Simulation summary

| Formula | Symmetry | Case | Theory | Remark | Result | experimental value |
|---|---|---|---|---|---|---|
| MoReS3Se | No. 156 | - | PBE+D3(BJ) | - | density of electronic states g(E) within roughly 0.2 eV on either side of the Fermi level 0.515 states/eV per atom; spin polarization near E_F 15.05 %; largest atomic spin magnetic moment 0.379 μ_B | - |
| WC-type niobium mononitride | - | under biaxial strain of +2% in the (0001) plane | PBE | - | density of electronic states g(E) within roughly 0.2 eV on either side of the Fermi level 0.130 states/eV per atom; strain energy 18.34 meV/atom; mean in-plane stress σ_∥ (positive = tensile) 13.51 GPa | - |
| Ti3IrSi4 | No. 6 | - | PBEsol | - | density of electronic states g(E) within roughly 0.2 eV on either side of the Fermi level 0.554 states/eV per atom | - |
| TaN | P63/mmc | on the lattice of MoN | PBE | - | density of electronic states g(E) within roughly 0.2 eV on either side of the Fermi level 0.267 states/eV per atom | - |
| Pt6GeSi2 | No. 189 | under biaxial strain of +1% in the (0001) plane | PBE | - | density of electronic states g(E) within roughly 0.2 eV on either side of the Fermi level 0.213 states/eV per atom; mean in-plane stress σ_∥ (positive = tensile) 1.123 GPa | - |
| tetragonal tungsten disilicide | No. 139 | [100] axis strained uniaxially by -0.75% | PBE | - | density of electronic states g(E) within roughly 0.2 eV on either side of the Fermi level 0.092 states/eV per atom; strain energy 0.920 meV/atom; uniaxial stress (tension positive) -2.871 GPa | - |
| tin antimonide | No. 191 | - | PBEsol | - | density of electronic states g(E) within roughly 0.2 eV on either side of the Fermi level 0.506 states/eV per atom; Fermi-surface average of v_F 13.65 10⁵ m/s | - |
| ScNbTe4 | P-6m2 | - | PBE+D3(BJ) | - | density of electronic states g(E) within roughly 0.2 eV on either side of the Fermi level 0.998 states/eV per atom; stiffness matrix element C11 53.11 GPa; stiffness matrix element C12 55.73 GPa; stiffness matrix element C13 17.10 GPa; stiffness matrix element C33 54.60 GPa; stiffness matrix element C44 11.67 GPa | - |
| TiMoCoNi | No. 216 | fixed TiMoCoAl cell | PBE | - | density of electronic states g(E) within roughly 0.2 eV on either side of the Fermi level 1.292 states/eV per atom; Fermi-surface average of v_F 1.748 10⁵ m/s; spin polarization near E_F 38.57 %; largest atomic spin magnetic moment 0.439 μ_B; directionally averaged bare plasma frequency 3.496 eV; orientationally averaged ρλ figure of merit 9.370 10⁻¹⁶ Ω m² | - |
| ordered Sn0.5Ge0.5Se2 | No. 164 | - | rev-vdW-DF2 | doubtful | density of electronic states g(E) within roughly 0.2 eV on either side of the Fermi level 0.267 states/eV per atom | - |
| TiTaRu2 | P4/mmm | -1% biaxial strain in the (001) plane | r2SCAN | doubtful: the average over energy may be far from the value at the Fermi level itself, and can even change the other way | density of electronic states g(E) within roughly 0.2 eV on either side of the Fermi level 0.724 states/eV per atom | - |
| auricupride (AuCu3) | - | - | BLYP | - | density of electronic states g(E) within roughly 0.2 eV on either side of the Fermi level 0.294 states/eV per atom | - |
| TaVSe2 | R-3m | on the lattice of TaVS2 | TPSS | - | density of electronic states g(E) within roughly 0.2 eV on either side of the Fermi level 0.991 states/eV per atom; Fermi-surface average of v_F 3.715 10⁵ m/s | - |
| AlCu | R-3m | - | PBE | - | density of electronic states g(E) within roughly 0.2 eV on either side of the Fermi level 0.330 states/eV per atom | - |
| mercury(I) bromide | No. 141 | - | PBE+D3(BJ) | - | density of electronic states g(E) within roughly 0.2 eV on either side of the Fermi level 0.638 states/eV per atom | - |
| Cr6CoCu | No. 187 | fixed V6CoCu cell | PBE | - | density of electronic states g(E) within roughly 0.2 eV on either side of the Fermi level 1.366 states/eV per atom; spin polarization near E_F -12.58 %; largest atomic spin magnetic moment 1.201 μ_B | - |
| YNi2P2 | No. 139 | - | r2SCAN | - | density of electronic states g(E) within roughly 0.2 eV on either side of the Fermi level 0.283 states/eV per atom | - |
| Hf4C3N | No. 166 | under biaxial strain of -1.2% in the (11-20) plane | PBE | - | density of electronic states g(E) within roughly 0.2 eV on either side of the Fermi level 0.142 states/eV per atom | - |
| TaRuIrCo | Pmmm | -1.6% uniaxial strain along [100] | WC | - | density of electronic states g(E) within roughly 0.2 eV on either side of the Fermi level 0.922 states/eV per atom; Fermi-surface average of v_F 3.711 10⁵ m/s | - |
| L10-ordered MnGa | - | - | LDA | - | density of electronic states g(E) within roughly 0.2 eV on either side of the Fermi level 0.501 states/eV per atom; Fermi-surface average of v_F 4.860 10⁵ m/s; spin polarization near E_F -29.93 %; largest atomic spin magnetic moment 2.230 μ_B | - |
| Nb2CN | P4/mmm | - | LAK | - | density of electronic states g(E) within roughly 0.2 eV on either side of the Fermi level 0.443 states/eV per atom; Fermi-surface average of v_F 7.809 10⁵ m/s | - |
| Lu2RuFeSi2 | No. 115 | - | LDA (VWN) | - | density of electronic states g(E) within roughly 0.2 eV on either side of the Fermi level 0.733 states/eV per atom | - |
| Mn2GaB2 | No. 65 | - | PBE | - | density of electronic states g(E) within roughly 0.2 eV on either side of the Fermi level 0.595 states/eV per atom; spin polarization near E_F 29.27 %; largest atomic spin magnetic moment 0.354 μ_B | - |
| Mo4Te3 | No. 166 | - | LDA | - | density of electronic states g(E) within roughly 0.2 eV on either side of the Fermi level 0.742 states/eV per atom | - |
| CaAgGaSb2 | No. 156 | under biaxial strain of -1% in the (0001) plane | PBEsol | - | density of electronic states g(E) within roughly 0.2 eV on either side of the Fermi level 0.283 states/eV per atom; strain energy 1.488 meV/atom; mean in-plane stress σ_∥ (positive = tensile) -0.833 GPa | - |
| IrCoAl2 | Fm-3m | - | r2SCAN | - | density of electronic states g(E) within roughly 0.2 eV on either side of the Fermi level 0.355 states/eV per atom; Fermi-surface average of v_F 3.520 10⁵ m/s | - |
| CaHfNi2C2 | No. 115 | (001) plane strained biaxially by -3%, remaining dimensions unchanged | r2SCAN | - | density of electronic states g(E) within roughly 0.2 eV on either side of the Fermi level 0.353 states/eV per atom | - |
| CsCl-type LiAg | Pm-3m | -2% uniaxial strain along [110] | PBEsol | - | density of electronic states g(E) within roughly 0.2 eV on either side of the Fermi level 0.300 states/eV per atom; strain energy 1.007 meV/atom; uniaxial stress (tension positive) -0.707 GPa | - |
| FeNiB | Ima2 | - | PBEsol | - | density of electronic states g(E) within roughly 0.2 eV on either side of the Fermi level 0.792 states/eV per atom; spin polarization near E_F -34.38 %; largest atomic spin magnetic moment 1.843 μ_B | - |
| Cd5S2Se2Te | I4mm | - | PBE | - | density of electronic states g(E) within roughly 0.2 eV on either side of the Fermi level 0.128 states/eV per atom | - |
| Mn3Ge | No. 223 | under uniaxial strain of +2% in the [001] direction, other dimensions fixed | PBEsol | - | density of electronic states g(E) within roughly 0.2 eV on either side of the Fermi level 1.455 states/eV per atom; spin polarization near E_F 42.44 %; largest atomic spin magnetic moment 0.997 μ_B; strain energy 4.620 meV/atom; uniaxial stress (tension positive) 6.345 GPa | Mn3Ge (P63/mmc): ordered moment 2.5 μB (for Mn, roughly, at 100 K, by neutron diffraction, on a powder) |
| L12 Pd3Fe | No. 221 | - | RPBE | - | density of electronic states g(E) within roughly 0.2 eV on either side of the Fermi level 0.767 states/eV per atom; Fermi-surface average of v_F 3.269 10⁵ m/s; spin polarization near E_F -43.27 %; largest atomic spin magnetic moment 3.496 μ_B | ordered moment 2.73 μB (ordered AuCu3 type, for Fe) |